Q: What does HSEsol give for monoclinic InN6ScW2 (space group Pm) (-3% biaxial strain parallel to (100), zero out-of-plane strain)?
A: The calculated smallest direct gap is 2.530 eV, the energy relative to the unstrained cell is 28.67 meV/atom and the mean in-plane stress, positive in tension is -11.68 GPa.

Q: What does PBEsol give for rhombohedral Pb5SSe2Te2 (space group R-3m)?
A: The calculated band gap is 0.34 eV.

Task: estimate the HSE06 result for tetragonal CdMgSc2 (space group P4/mmm).
Answer: energy of formation -0.20 eV per atom

Q: What does PBEsol give for cubic CaF6He2Ti (space group Fm-3m)?
A: The static permittivity is 6.7.

Q: What does LDA give for cubic Ca3InO (space group Pm-3m)?
A: The energy of formation is -1.64 eV per atom.

Q: What does optB88-vdW give for monoclinic IrRuSi4Ti4 (space group C2/m)?
A: The density of states within about 0.4 eV of the Fermi level is 0.763 states/eV per atom and the energy of mixing from Ti2IrSi2 and Ti2RuSi2 in the Immm structure is -0.192 meV/atom.

Q: What does SevenNet-l3i5 (machine-learned potential) give for hexagonal Cu2GaTi (space group P63/mmc)?
A: The bulk modulus is 128 GPa.

Task: estimate the PBEsol result for rhombohedral GaS6ScZn3 (space group R3m).
Answer: bulk modulus 71 GPa

Task: estimate the HSE06 result for wolframite-type NiO4W (remark: not the ground state).
Answer: calculated band gap 3.61 eV
As measured, it has a band gap of 3.0 eV (monoclinic wolframite, powder, 300 K, optical absorption).

Task: estimate the PBEsol result for orthorhombic GaH4InRb2 (space group Amm2) (remark: doubtful).
Answer: static permittivity 9.6

Q: What does HSE06 give for NaAlH2 (space group Cmcm)?
A: The calculated band gap is 1.31 eV.

Task: estimate the vdW-DF3-opt1 result for tetragonal AsPd5Zn (space group P4/mmm) (remark: without LO-TO splitting).
Answer: top optical phonon 246 cm⁻¹

Task: estimate the PBEsol result for orthorhombic Al3Pt (space group Cmcm).
Answer: electron-phonon coupling constant λ 0.347 and electrons' mean free path at 300 K 14.67 nm

Q: What does PBEsol give for trigonal Ag2InY3 (space group P-3m1)?
A: The bulk modulus is 71 GPa.

Task: estimate the PBEsol result for orthorhombic Co2Mg6Ni3Rh (space group Immm) (remark: without LO-TO splitting).
Answer: top optical phonon 344 cm⁻¹

Task: estimate the HSE06 result for orthorhombic CoCsS2 (space group Immm) (remark: doubtful).
Answer: calculated band gap 1.03 eV

Q: What does HSE06 give for CaCdAsH (space group P63mc) (+0.5% uniaxial strain along [11-20])?
A: The volume is 20.5 Å³ per atom.

Q: What does SG4 give for Hg2Zn3S2Te3 (space group R3m) (remark: without LO-TO splitting)?
A: The top optical phonon is 314 cm⁻¹.

Q: What does optB88-vdW give for tetragonal Co4Rh (space group I4/m)?
A: The density of states within about 0.4 eV of the Fermi level is 1.356 states/eV per atom, the spin polarisation near the Fermi level is -44.61 % and the largest spin moment on one atom is 1.727 μB.

Task: estimate the LDA result for trigonal MoReS3Te (space group P3m1).
Answer: volume 18.1 Å³ per atom

Task: estimate the HSE06+D3 result for O (space group P42/mnm) (at 4.5 GPa) (remark: without LO-TO splitting).
Answer: top optical phonon 1757 cm⁻¹

Q: What does PBEsol give for Mn2CoGe (space group F-43m) (+0.75% uniaxial strain along [001]) (remark: doubtful)?
A: The volume is 11.3 Å³ per atom.

Q: What does HSE06 give for hexagonal CdCo3Ge2 (space group P6/mmm)?
A: The net moment is 0.76 μB per atom.

Task: estimate the AM05 result for half-Heusler GePtTi (space group F-43m).
Answer: volume 17.3 Å³ per atom